At the WC level, HfTiWSi6 (P2) shows a density of states within about 0.2 eV of the Fermi level of 0.254 states/eV per atom.
At the rev-vdW-DF2 level, Ca2AuMg (P4/mmm) (on the lattice of Ca2AuAg) shows a density of states within about 0.2 eV of the Fermi level of 0.722 states/eV per atom and a mean Fermi velocity of 5.327 10⁵ m/s.
At the DFT (r2SCAN) level, AlTaW$_4$ (Cmmm) shows a density of states within about 0.2 eV of the Fermi level of 0.766 states/eV per atom.
According to WC, HfTiNbSn (P4mm) has a density of states within about 0.2 eV of the Fermi level of 0.733 states/eV per atom and a mean Fermi velocity of 3.630 10⁵ m/s.
According to hybrid DFT (HSE06), CaLaSe2 (R-3m) has a density of states within about 0.2 eV of the Fermi level of 0.345 states/eV per atom and a mean Fermi velocity of 6.560 10⁵ m/s.
At the HISS level, TiMoNbIr (F$\bar{4}$3m) (at the lattice parameters of TiTaNbIr) shows a density of states within about 0.2 eV of the Fermi level of 0.257 states/eV per atom and a mean Fermi velocity of 2.869 10⁵ m/s.
According to DFT (PBEsol), TiGa (Cmcm) has a density of states within about 0.2 eV of the Fermi level of 0.737 states/eV per atom, a mean Fermi velocity of 3.792 10⁵ m/s and an energy relative to the P4/mmm structure of 37.87 meV/atom.
According to SCAN+rVV10, corundum-type Ti2O3 (R-3c) has a density of states within about 0.2 eV of the Fermi level of 0.449 states/eV per atom.
According to mBEEF, LaYRu4 (F-43m) has a density of states within about 0.2 eV of the Fermi level of 1.082 states/eV per atom.
In experiments on CuC2N2S2 (P-1), the ordered moment is 0.3 μB (for Cu, at 1.4 K, by neutron diffraction, on a powder). According to r2SCAN+rVV10, CuC$_2$N$_2$S$_2$ (C2/m) has a density of states within about 0.2 eV of the Fermi level of 0.121 states/eV per atom, a spin polarisation near the Fermi level of -99.41 % and a largest spin moment on one atom of 0.557 μB.
At the DFT (LDA) level, Nb (Fddd) shows a density of states within about 0.2 eV of the Fermi level of 1.074 states/eV per atom and a mean Fermi velocity of 5.822 10⁵ m/s.
According to DFT (LDA), Nb$_2$VMo (F$\bar{4}$3m) has a density of states within about 0.2 eV of the Fermi level of 1.110 states/eV per atom and a mean Fermi velocity of 5.206 10⁵ m/s.
At the DFT (LDA) level, Ti$_6$O (P$\bar{3}$1m) shows a density of states within about 0.2 eV of the Fermi level of 0.741 states/eV per atom.
According to LDA (VWN), CaLiBi (I4/mmm) (on the lattice of CaMgBi) has a density of states within about 0.2 eV of the Fermi level of 0.291 states/eV per atom.
According to DFT (LDA), hexagonal VSi$_2$ (+2.4% strain along the [11$\bar{2}$0] axis, no transverse cell relaxation) has a density of states within about 0.2 eV of the Fermi level of 0.578 states/eV per atom, an energy relative to the unstrained cell of 8.274 meV/atom and a uniaxial stress, positive in tension of 8.859 GPa.
At the DFT (r2SCAN) level, In$_2$SbTe (P4/mmm) shows a density of states within about 0.2 eV of the Fermi level of 0.311 states/eV per atom, a mean Fermi velocity of 10.26 10⁵ m/s, a Drude plasma energy (mean over directions) of 5.861 eV, a Drude plasma energy (in the basal plane) of 5.885 eV, a Drude plasma energy (along c) of 5.813 eV and a resistivity times mean free path, ρλ (mean over directions) of 16.84 10⁻¹⁶ Ω m².